Computed values

Ho₅SiS₅ (C2/m, No. 12) / r2SCAN, with independent particles / film's extinction coefficient k at 365 nm 0.79 / film's refractive index n at 365 nm 2.71
Tb₇NiI₁₂ (R3̄, No. 148), (101̄0)-oriented surface / r2SCAN / surface energy 0.14 J/m2
CsSnS3 (P-1) / the Bethe-Salpeter equation for an X-ray absorption spectrum (on r2SCAN's bands) (remark: at one of S's 3 sites) / cross-section at the first peak of the S K edge by the Bethe-Salpeter equation 0.49 Mb
CuMn₃Br₈ (C2/m, No. 12) / r2SCAN+rVV10 / volume 25.8 Å³/atom
Cd₃Te₂S (Cmc2₁, No. 36) / r2SCAN+rVV10 / volume 31.1 Å³/atom
BaCu6P2 (P4/mmm) / r2SCAN / spin polarisation of the current, negative for the minority spin 0.00 % / lowest plasma frequency of any direction 3.75 eV / highest plasma frequency of any direction 4.78 eV / resistivity times mean free path 17.9 10⁻¹⁶ Ω m² / resistivity times mean free path, along the best axis 15.7 10⁻¹⁶ Ω m² / resistivity times mean free path, along the worst axis 24.8 10⁻¹⁶ Ω m²
CaMg₂N₂ (P3̄m1, No. 164) / HSE06 / theoretical band gap 3.30 eV [expt.: band gap 3.2 eV (trigonal P-3m1, powder, 300 K, diffuse reflectance)]
Cs₃Bi₄ (Immm, No. 71) / r2SCAN, harmonic / top of the phonon spectrum by r2SCAN 114 cm⁻¹ / lowest phonon among the waves that double the cell (negative if imaginary) by r2SCAN 2 cm⁻¹ / ratio of the lowest phonon gap's upper edge to its lower (1 if there is no gap) by r2SCAN 1.4 / harmonic heat capacity per volume at 298 K by r2SCAN 0.799 MJ/(m³·K)